With vdW-DF3-opt2, we obtain for tetragonal YNi2B2C in I4/mmm a volume of 10.7 Å³ per atom. In the lab, K3Cu3Th2S7 (Pbcn) shows a volume of 23.32 Å³/atom (273 K, diffraction). With PBE0, we obtain for orthorhombic K3Cu3Th2S7 in Cmcm a volume of 24.0 Å³ per atom. Calculations on FeGe(OH)6 in P1 with PBEsol, at 300 K with vibrations, on the crystal relaxed again in that yield a volume of 7.4 Å³ per atom. Measurements on Mn2B (I4/mcm) find a volume of 9.29 Å³/atom (diffraction). Calculations on tetragonal Mn2B in I4/mcm with SCAN yield a volume of 9.2 Å³ per atom. In the lab, VIr (Cmmm) shows a volume of 13.67 Å³/atom (diffraction). Calculations on α-VIr with BLYP yield a volume of 14.4 Å³ per atom. When ZnAs2 (P21/c) is measured, the volume is 23.29 Å³/atom (diffraction). With GGA-PBE, we obtain for monoclinic ZnAs2 a volume of 24.2 Å³ per atom. Experimentally, CrSi (P213) has a volume of 12.33 Å³/atom (diffraction). With rVV10, we obtain for cubic CrSi in P213 a volume of 12.2 Å³ per atom. Experiment gives CsSnI3 (Pnma) a volume of 43.59 Å³/atom (300 K, diffraction). With GGA-PBEsol, we obtain for Y-CsSnI3 a volume of 42.7 Å³ per atom.